First-principles data

[DFT (PBEsol)] LiGaSe2 (space group Cm): highest zone-center phonon frequency of the computed cell = 444.8 cm⁻¹
[r2SCAN meta-GGA] SiGeN2O (space group P2_1): a-axis length = 5.359 Å, cell parameter along the b axis = 4.982 Å, length of lattice vector c = 5.378 Å, lattice angle β of the conventional cell = 116.7 °
[DFT (PBEsol)] SrPbTiSnO6 (space group F-43m) (remark: doubtful): directionally averaged hole effective mass (harmonic mean) = 1.228 m0
[PBE+D3(BJ)] Hf3ZrS8 (space group P2/m), sheet, 2 layers: electron affinity (EA) = 5.27 eV
[GLLB-SC] PbHgSe2 (space group R3m): directionally averaged hole effective mass (harmonic mean) = 1.089 m0
[DFT-LDA] MgLu, film with its surfaces parallel to the (11-20) planes, about 10 Å thick: density of states within about 0.2 eV of the Fermi energy = 1.418 states/eV per atom
[PET-OMat-S (machine-learned potential)] CoNi3Si8 (space group P4/mmm), neutral cobalt vacancy, 48-atom cell, from the pure elements: ΔEf = 3.03 eV
[PW91] cubic SrF2(111) surface (space group Fm-3m), 6.6 Å film: E_vac − E_VBM = 7.24 eV [experiment: SrF2 (Fm-3m): ionisation energy = 10.96 eV (printed as work function, counted from valence band top)]
[MACE-MPA-0 (machine-learned potential)] ScAlO3 (space group R-3c): heat of formation = -3.32 eV per atom
[rigid-ion Morse (force field)] SnSiO4 (space group P2): GH = 12.05 GPa, Hill Young's modulus EH = 24.13 GPa, Poisson's ratio (Hill) = 0.001, speed of sound (longitudinal, polycrystalline) = 2.630 km/s, transverse sound velocity vt of the polycrystalline aggregate = 1.859 km/s, θD from the mean sound velocity = 234.7 K
[PBE+D3] InAlBAs3 (space group P3m1), neutral arsenic-on-aluminum antisite, 24-atom cell: density of states within about 0.4 eV of the Fermi energy = 0.162 states/eV per atom
[r2SCAN meta-GGA] ThSbSe (space group P4/nmm), neutral selenium vacancy, 24-atom cell: density of states within about 0.4 eV of the Fermi energy = 0.530 states/eV per atom
[WC] Mo2Se2STe, freestanding sheet (remark: doubtful: it includes the strain energy of another functional's geometry): mixing enthalpy ΔH_mix with respect to Mo2S3Te and Mo2Se3Te in the same 2D structure = 6.198 meV/atom
[DFT (PBEsol)] LiFeP (space group P4/nmm), substitutional cobalt impurity at the iron site, 1 in 8: density of states within about 0.4 eV of the Fermi energy = 0.461 states/eV per atom
[optB88-vdW] MoSi (space group P213), Bi substituting for Si, 25% Bi: density of states within about 0.4 eV of the Fermi energy = 0.624 states/eV per atom
[r2SCAN+D3(BJ)] zinc-blende AlAs (space group F-43m): cell volume per atom = 22.6 A^3/atom [experiment: volume = 22.67 Å³/atom (diffraction)]
[r2SCAN+D3(BJ)-ATM] B2 ScRh, neutral rhodium-on-scandium antisite, 32-atom cell, Rh-rich: ΔEf = 0.18 eV
[PBEsol+D3] Hg2SSe (space group P3m1): theoretical band gap Eg = 0.00 eV
[DFT (PBEsol)] wadsleyite (Mg2SiO4) (space group Imma), neutral Mg vacancy (site 2 of 3), 28-atom cell: net spin magnetization integrated over the cell = 2 Bohr magnetons, largest atomic spin magnetic moment = 0.520 Bohr magnetons
[HSE06@PBE] AgAlCl4 (space group C2/m), freestanding sheet, 3 layers: electron affinity (EA) = 3.11 eV
[DFT (PBE)] KCrP2S7 (space group C2): a-axis length = 8.641 Å, cell parameter along the b axis = 9.792 Å, length of lattice vector c = 6.592 Å [experiment: a = 8.515, b = 9.585, c = 6.305 Å (X-ray diffraction, on the paper's own axes)]
[DFT (PBEsol)] Ti2PtNiGe2 (space group R3m): incompressibility = 163 GPa
[MACE-MPA-0 (machine-learned potential)] rutile VO2(001) surface, 5.7 Å film: E_surf = 1.13 J m⁻²
[DFT (PBEsol)] CoNiGe2Si2(11-20) surface (space group R-3m), 7.7 Å film: E_surf = 1.43 J m⁻²
[vdW-DF-C09] hexagonal NiS(10-10) surface, 8.8 Å film: E_surf = 1.02 J m⁻²
[SevenNet-0+D3(BJ) (machine-learned potential)] CrSiTe3, neutral silicon-on-chromium antisite in a sheet, 30-atom cell, from the pure elements: ΔEf = 0.83 eV
[vdW-DF2] Ga2AsSb(11-20) surface (space group P3m1), 4.2 Å film: E_vac − E_VBM = 5.26 eV
[PET-OMat-S (machine-learned potential)] hcp Tc (space group P63/mmc), (0001) surface, 4.4 Å film: E_surf = 2.05 J m⁻²
[DFT (PBE)] GaAl2BN4 (space group Fmm2): a-axis length = 5.997 Å, cell parameter along the b axis = 12.02 Å, length of lattice vector c = 8.556 Å
[DFT (PBE)] Ti4O5(100) surface (space group I4/m), 13.3 Å film: average nearest-neighbor distance = 2.011 Å, z_max − z_min of the slab's atomic positions = 12.51 Å, shortest interatomic contact = 1.911 Å
[DFT (PBE)] Re2SiGe(100) surface (space group P2_1), 4.8 Å film: E_vac − EF = 4.80 eV
[DFT (PBE)] Ca2Mg4AsN3 (space group Cm): a-axis length = 14.50 Å, cell parameter along the b axis = 3.705 Å, length of lattice vector c = 6.623 Å